Computed values

[DFT (PBEsol)] γ-AlH3 (0 1 0), 3.7 Å thick film: calculated band-gap energy = 3.07 eV [lab value: bulk AlH3 (R-3c): optical gap 3.72 eV (powder, UV-vis diffuse reflectance absorption edge)]
[DFT (PBEsol)] orthorhombic IrCo2 (1 0 0) (Immm, orthorhombic), 6.4 Å thick film (remark: doubtful): calculated band-gap energy = 0.00 eV
[DFT-LDA] tetragonal HfGeO4 (0 0 1) (I41/a, tetragonal), 7.9 Å thick film: calculated band-gap energy = 3.36 eV
[AM05] monoclinic CoNiSi2 (1 0 0) (P21, monoclinic), 13.2 Å thick film: calculated band-gap energy = 0.00 eV
[PBE+D3(BJ)] monoclinic Ga4AlP4Sb (Cm, monoclinic): calculated band-gap energy = 0.74 eV
[HSE06@PBE] orthorhombic NaNO2 (0 1 0) (Imm2, orthorhombic), 5.4 Å thick film: calculated band-gap energy = 4.47 eV [lab value: bulk NaNO2 (Imm2): optical gap 3.14 eV (293 K)]
[HSE06@PBE] α-quartz SiO2 (P3121): calculated band-gap energy = 7.53 eV [lab value: band gap 8.9 eV (α-quartz)]
[DFT (PBE)] monoclinic SnGe (0 1 0) (P21/m, monoclinic), 8.8 Å film with H-terminated surfaces: calculated band-gap energy = 0.54 eV
[DFT (PBE)] monoclinic CsH2PO4 (P21/m, monoclinic): calculated band-gap energy = 5.11 eV
[hybrid DFT (HSE06)] orthorhombic In3P2Sb (Imm2, orthorhombic): calculated band-gap energy = 0.68 eV
[HSEsol] rosiaite-type SrSb2O6: calculated band-gap energy = 4.63 eV [lab value: band gap 5.0 eV (powder, optical)]
[DFT (PBE)] tetragonal K5NaAu2O2 (I4/mmm, tetragonal): calculated band-gap energy = 0.65 eV